Calculated properties

## L10 PdFe
GGA-PBE results
net magnetic moment μ: 1.6 μB per atom
experimental value: Fe0.5Pd0.5 (alloy, Fm-3m): saturation moment per atom = 1.604 μB

## CoNi3Li2O8 [Cm]
r2SCAN+U results
remark: the magnetic order is undecided
net magnetic moment μ: 0.2 μB per atom

## Mo2Cs3Cl9 [P-3m1]
r2SCAN+rVV10 results
net magnetic moment μ: 0.0 μB per atom

## CuCr4VS8 [P3m1]
r²SCAN results
net magnetic moment μ: 0.0 μB per atom

## NiSiP2 [Immm]
r²SCAN results
net magnetic moment μ: 0.0 μB per atom

## CsAgPdCl6 [F-43m]
HSEsol results
net magnetic moment μ: 0.0 μB per atom

## orthorhombic PbF2
r²SCAN results
net magnetic moment μ: 0.0 μB per atom

## NiZr3Si3 [C2/m]
r²SCAN results
net magnetic moment μ: 0.0 μB per atom

## MoSeCl3 [C2/m]
r2SCAN+rVV10 results
net magnetic moment μ: 0.0 μB per atom

## AuLiI2 [C2/m]
r2SCAN+rVV10 results
net magnetic moment μ: 0.0 μB per atom

## OsCoU2 [C2]
r²SCAN results
net magnetic moment μ: 0.0 μB per atom

## Nb2OTe2 [I4/mmm]
r2SCAN+rVV10 results
net magnetic moment μ: 0.0 μB per atom

## CoK2O3 [Cmcm]
r2SCAN+U+rVV10 results
net magnetic moment μ: 0.0 μB per atom

## Ni2NaO4 [P2_1/m]
r2SCAN+U results
remark: the magnetic order is undecided
net magnetic moment μ: 0.1 μB per atom

## SrFe2O3Cl2 [Immm]
r2SCAN+U results
net magnetic moment μ: 0.0 μB per atom

## HfSeS2 [P21/m]
HSE06+D3 results
net magnetic moment μ: 0.0 μB per atom

## Hf2FeCaCs2F14 [Amm2]
r2SCAN+U results
remark: the magnetic order is undecided
net magnetic moment μ: 0.2 μB per atom

## TlInO2 [R-3m]
r2SCANh results
net magnetic moment μ: 0.0 μB per atom

## rock-salt LaP [Fm-3m]
r²SCAN results
net magnetic moment μ: 0.0 μB per atom

## alpha-Co [P6_3/mmc]
r²SCAN results
net magnetic moment μ: 1.8 μB per atom
experimental value: saturation moment per atom = 1.715 μB (single crystal, Magnetic balance from -183 degC up)

## RhPdO4 [P2/m]
GGA-PBEsol results
net magnetic moment μ: 0.0 μB per atom

## AlCoNaF6 [R3]
r2SCAN+U results
net magnetic moment μ: 0.0 μB per atom

## Mg2CrV2O6 [C2]
r2SCAN+rVV10 results
net magnetic moment μ: 0.2 μB per atom

## AlFe3O6 [Pna2_1]
r²SCAN results
net magnetic moment μ: 0.5 μB per atom

## HgK2Se4 [I-42d]
r²SCAN results
net magnetic moment μ: 0.0 μB per atom

## CeLi2P2 [P-3m1]
r²SCAN results
net magnetic moment μ: 0.0 μB per atom

## CuLiTe [P4/nmm]
HSE results
net magnetic moment μ: 0.0 μB per atom

## PtTi3Y [P4/nmm]
optB86b-vdW results
net magnetic moment μ: 0.0 μB per atom

## Sr11Ba9O20 [R-3m]
r²SCAN results
net magnetic moment μ: 0.0 μB per atom

## Li5V4O9 [P1]
r2SCAN+U results
remark: the magnetic order is undecided
net magnetic moment μ: 0.0 μB per atom

## Ca12SbCl27 [R-3]
r2SCAN+rVV10 results
net magnetic moment μ: 0.0 μB per atom

## In2IrRh [Fm-3m]
r²SCAN results
net magnetic moment μ: 0.0 μB per atom